Computed values

compound	space group	system	theory	remark	result	lab value
ordered LiBa0.5Ca0.5Sb	P-3m1	-	GGA-PBEsol	-	volume 27 Å³/atom	-
Pd10ZnHg	C2/m	-	MACE-MPA-0 (machine-learned potential)	without LO-TO splitting	top optical phonon 198 cm-1	-
YAsTe	P4/nmm	at 4.5 GPa	AM05	-	volume 23 Å³/atom	-
Ag5Ge	Amm2	-	GGA-PBEsol	-	volume 17 Å³/atom	-
NaInS2	P-3m1	-	r²SCAN	-	highest zone-centre vibration of the computed cell 291.4 cm⁻¹	-
CsCl-type FeV	-	biaxially strained by -3% in the (001) plane	LDA	doubtful	energy relative to the unstrained cell 4.976 meV/atom; mean in-plane stress, positive in tension 0.400 GPa	-
VNi3	Fmmm	-	GGA-PBEsol	-	volume 11 Å³/atom	VNi3 (I4/mmm): volume 11.31 Å³/atom (diffraction)
Mg3Zn2Te5	I-4m2	+0.75% uniaxial strain along [001]	mBEEF	-	uniaxial stress, positive in tension 0.430 GPa	-
Zr3Ga	Pm-3n	-	SG4	-	volume 20 Å³/atom	-
CsClF6	R-3	-	LDA	-	mean electron mass 2.63 m_e	-
CsSrInI6	P312	-	vdW-DF3-opt2	doubtful: it relaxed to a cell whose proportions differ from the given one's by over 8%	mean electron mass 0.55 m_e	-
TiTaV2Ge2	P4mm	-	SevenNet-0 (machine-learned potential)	-	elastic constant C44 50.63 GPa; Poisson's ratio (Hill average) 0.422	-
La2PdZn2	C2/m	-	r²SCAN	-	density of states within about 0.4 eV of the Fermi level 0.633 states/eV per atom; highest zone-centre vibration of the computed cell 245.1 cm⁻¹	-
Sc3NiAl5	P-62m	-	r²SCAN	-	theoretical band gap 0.0 eV	-
InTaSe4	P2/c	+2% uniaxial strain along [100], other dimensions held	HISS+SOC	doubtful	theoretical smallest direct gap 0.719 eV	-
ZnN6	P21/c	-	PET-OMAD-S+D3(BJ) (machine-learned potential)	-	lowest optical phonon at the zone centre (negative if imaginary) 30.51 cm⁻¹	-